r2SCAN meta-GGA gives Ta5Ru (C2/m) (-3% uniaxial strain along [010]) a distance from tantalum to the furthest atom in its first coordination sphere of 3.354 Å and an average transverse strain of 1.139 %.

HSE06 hybrid DFT gives NiMg2O3 (Immm, #71) (-1.5% uniaxial strain along [100]) a magnetic moment of 0.0 μB/atom.

DFT (PBEsol) predicts that AlCd2CuSe4 (I-42m, #121) has a CBM effective mass of 0.07 m_e.

SCAN gives Zr3NbC4 (Pmmm, #47) (on the lattice of NbTi3C4) a N(E) within ~0.2 eV of E_F of 0.200 states/eV per atom.

rVV10 predicts that SnTiZrS6 (P3m1, #156) (remark: without LO-TO splitting) has a highest-frequency Γ mode without LO–TO splitting of 348 cm-1.

r2SCAN meta-GGA gives FeYB2O6 (R-3, #148) (remark: not the ground state) a computed bandgap energy of 1.8 eV.

HSE06 hybrid DFT predicts that ZnInF6 (R-3) has a wavenumber of the lowest-lying optical phonon at the Brillouin zone centre (negative if imaginary) of 47.79 cm-1.

optB88-vdW predicts that AlAg2Sr (R-3m, #166) has a N(E) within ~0.2 eV of E_F of 0.539 states/eV per atom and a mean magnitude of the group velocity on the Fermi surface of 6.813 10⁵ m/s.

AK13 gives AgSbF6 (R-3) (at 3 GPa) a computed direct band gap of 2.563 eV.

r2SCAN meta-GGA gives HgAg2GeS2Te2 (C2, #5) an atomic volume of 27 Å³/atom.

DFT-LDA gives SnGeMoSiO6 (R3, #146) (remark: doubtful: it includes the strain energy of another functional's geometry) an alloy formation enthalpy from the R3 parent compounds Sn2MoSiO6 and Ge2MoSiO6 of -2.739 meV atom⁻¹.

HSE06 hybrid DFT predicts that Ta4Ge3Sn (R3m, #160) has a computed bandgap energy of 0.0 eV.

TM predicts that Co2WVSb2 (P-4m2, #115) has a ΔE_f of 0.0 eV per atom.

PET-MAD-S 1.6 (machine-learned potential) predicts that NaMgN (Ama2, #40) has a ΔE_f of -0.1 eV per atom.

r2SCAN meta-GGA predicts that Cs4FrHBr4 (I4/m, #87) has a max. Γ phonon freq. (computed cell) of 395.4 cm-1.

r2SCAN meta-GGA predicts that Ga7NP3Sb3 (R3m) has a ΔE_f of -0.2 eV per atom.

r2SCAN meta-GGA predicts that ZnNa2KH5 (Immm, #71) (-0.5% biaxial strain in the (001) plane) has a strain energy E_s of 0.145 meV atom⁻¹ and an average in-plane normal stress (+ tensile, − compressive) of -0.369 GPa.

As measured, unstrained CdSe (P63mc) has a volume of 28.05 Å³/atom (diffraction). MS2 gives CdSe (Fm-3m, #225) (+2.4% biaxial strain in the (110) plane) an atomic volume of 23 Å³/atom.

PET-MAD-S 1.6 (machine-learned potential) predicts that Al4RuZr5 (P4/mmm, #123) has a G_VRH of 54.28 GPa, a Young's modulus (Voigt–Reuss–Hill average) of 139.6 GPa, an elastic modulus C11 of 185.2 GPa, an elastic modulus C12 of 70.72 GPa, an elastic modulus C13 of 77.41 GPa and an elastic modulus C33 of 157.0 GPa.

DFT (PBEsol) gives ZnAuLaCa (F-43m, #216) a ρ(300 K) of 33 micro-ohm cm.

PBE0 predicts that GdAsO4 (I41/amd) has a wavenumber of the lowest-lying optical phonon at the Brillouin zone centre (negative if imaginary) of 100.4 cm-1.

PET-OMat-S (machine-learned potential) predicts that Zn3Hg2SSe4 (R3m, #160) has a ΔE_f of -0.5 eV per atom.

When unstrained Si (Cmcm) is measured, the band gap is 1.29 eV (powder, optical absorption edge). HSE06 hybrid DFT predicts that open-framework Si (Si24) (Cmcm, #63) (+1.12% shear strain between [010] and [001]) has a computed bandgap energy of 1.0 eV.

DFT (PBEsol) gives Al3In2Sb5 (I-4m2, #119) (at 1 GPa) a wavenumber of the lowest-lying optical phonon at the Brillouin zone centre (negative if imaginary) of 35.35 cm-1.

CHGNet 0.3.0 (machine-learned potential) gives Ir3Co2Ti3 (P-62m, #189) (-2.4% uniaxial strain along [0001]) a strain energy E_s of 2.130 meV atom⁻¹ and a σ_uniaxial (tensile > 0) of -2.411 GPa.

HSE06 hybrid DFT predicts that InSn2Au (P4/mmm, #123) (remark: doubtful: it includes the strain energy of another functional's geometry) has a ΔE_f of 0.1 eV per atom.

MS-PBEl gives RhTiAs (P-62m, #189) a ΔE_f of -0.9 eV per atom.

AM05 gives B2AsP (P-4m2) an alloy formation enthalpy from the F-43m parent compounds BP and BAs of 15.02 meV atom⁻¹.

PBEsol+U predicts that CrLi2O2 (P-3m1, #164) (remark: not the ground state) has a N(E) within ~0.2 eV of E_F of 0.091 states/eV per atom, a spin polarisation in the vicinity of the Fermi level of 2.12 % and a largest on-site spin moment of 2.942 μB.

DFT (PBEsol) gives ZnMg4S2Te2Se (Cm, #8) a bulk modulus of 48 GPa.

r2SCAN meta-GGA gives Al3Nb2Hf2 (P6/mmm, #191) a ρ(300 K) of 51 micro-ohm cm.

SevenNet-l3i5+D3(BJ) (machine-learned potential) predicts that K2CaI2Br2 (Cm) has a transverse elastic wave velocity in the polycrystal of 1.494 km s⁻¹ and a Debye temperature Θ_D from the average sound velocity of 149.4 K.